DFT results

When the (11$\bar{2}$0) surface plane of CoPt$_3$ in R$\bar{3}$m (5.4 Å thick film) is calculated with optB88-vdW, the net spin moment is 0.7 μB per atom. When neutral O at an interstitial site (O$_\text{i}$) in Sr$_3$Ni$_3$Ga$_4$ in R3m (supercell of 30 atoms) is calculated with SCAN+rVV10 (remark: doubtful: the average over energy may be far from the value at the Fermi level itself, and can even change the other way), the average DOS within approximately ±0.4 eV of the Fermi level is 0.456 states/eV per atom. We ran vdW-DF-cx on MoPt$_3$Pd$_3$ in P6$_3$/m and found that its average DOS within approximately ±0.4 eV of the Fermi level is 0.927 states/eV per atom. We ran DFT-r2SCAN on a neutral Zr vacancy (17-fold site) in Zr5Sn3S in P63/mcm (36-atom cell) and found that its max. displacement of host atoms is 0.096 angstrom. When Ca2Zn3Al in P63/mmc is calculated with r2SCAN-L, the average DOS within approximately ±0.4 eV of the Fermi level is 0.398 states/eV per atom. We ran rVV10 on a neutral H self-interstitial (H$_\text{i}$) in PH$_4$Br in P4/nmm (supercell of 48 atoms) (remark: doubtful: differences from other cells or methods may come from unequal k-meshes, smearings or other settings) and found that its maximum site-projected spin moment is 0.529 μB. We ran DFT-r2SCAN on the (100) surface plane of V$_5$Ga$_3$ in I$\bar{4}$m2 (3.6 Å thick film) and found that its WF is 4.2 eV. We ran DFT (LDA) on Sr$_2$Zn$_6$In in P$\bar{3}$m1 and found that its V/N is 19 Å^3/atom. We ran DFT (LDA) on a neutral As vacancy defect (v$_\text{As}$) (site 3 of 5) in ordered Ga$_{0.25}$Al$_{0.75}$As$_{0.625}$Sb$_{0.375}$ in Cm (supercell of 32 atoms) (remark: doubtful) and found that its total magnetic moment per cell is 0.000 μB and its maximum site-projected spin moment is 0.000 μB. When the (100) surface plane of V$_8$Ir in I4/mmm (17.8 Å thick film) is calculated with HSEsol (remark: doubtful: it includes the strain energy of another functional's geometry), the surface energy is 3.4 J/m2. When the (100) surface of YZrBi in I4/mmm (8.5 Å film) is calculated with optB86b-vdW, the average DOS within approximately ±0.2 eV of the Fermi level is 1.442 states/eV per atom. We ran HSE12+SOC on a sheet of TiSn$_2$Pt$_2$Se$_{10}$ and found that its CBM depth below vacuum is 5.2 eV. We ran DFT-r2SCAN on the (100) surface plane of ZrAg$_2$ in I4/mmm (8.8 Å thick film) and found that its surface energy is 1.7 J/m2. We ran PET-OMAD-S (machine-learned potential) on Ti3Sn in I4/mmm and found that its ΔE$_f$ is -0.3 eV per atom. We ran DD-r2SCANH on substitutional Fe on the Sn site (Fe$_\text{Sn}$) in CaSnO$_3$ in R$\bar{3}$ (sublattice concentration 1/8) (remark: doubtful) and found that its theoretical width of the largest electronic gap close to E$_F$ is 3.726 eV. In experiments on undoped CaSnO3 (R-3), the band gap is 4.4 eV (powder, optical absorption). We ran vdW-DF2 on ZnAl2Se4 in I-42m and found that its theoretical energy gap is 2.0 eV. In experiments on ZnAl2Se4 (I-4), the band gap is 3.52 eV (13 K, optical energy gap). We ran TPSS on Ni3Ag5Au4In4 in P-43m (remark: doubtful) and found that its n at 193 nm is 1.251 and its extinction coefficient at 193 nm is 1.609. We ran DFT-r2SCAN on substitutional As on the Sn site (As$_\text{Sn}$) (10-fold site) in In$_3$Au$_3$PdSn$_2$ in P3m1 (sublattice concentration 1/8) and found that its substitution energy E$_{sub}$ is 0.6 eV. When a neutral Ta vacancy defect (v$_\text{Ta}$) (9-fold site) in Ta$_2$Si in Pnma (24-atom cell, Si-rich growth conditions) is calculated with DFT-PBEsol, the energy of formation is 2.8 eV. When the (100) surface of RhGa3 in P42/mnm (16.2 Å film) is calculated with r2SCAN+SOC, the WF is 4.6 eV. We ran HISS on BaCu$_2$Sb$_2$ in P4/nmm and found that its theoretical energy gap is 0.0 eV. We ran HSE06+D3(BJ) on substitutional Bi on the Te site (Bi$_\text{Te}$) in SbTeBr in C2/m (sublattice concentration 1/12) and found that its theoretical width of the largest electronic gap close to E$_F$ is 0.803 eV, its theoretical electronic gap between occupied and empty levels is 0.020 eV, its total magnetic moment per cell is 0.999 μB and its maximum site-projected spin moment is 0.173 μB. When the (11$\bar{2}$0) surface plane of Ru$_7$Co in P$\bar{6}$m2 (5.4 Å thick film) is calculated with DFT (LDA) (remark: doubtful: it includes the strain energy of another functional's geometry), the surface energy is 4.0 J/m2. When SnGe$_8$C in Cm is calculated with r2SCAN+SOC (remark: doubtful: it includes the strain energy of another functional's geometry), the ΔE$_f$ is 0.2 eV per atom.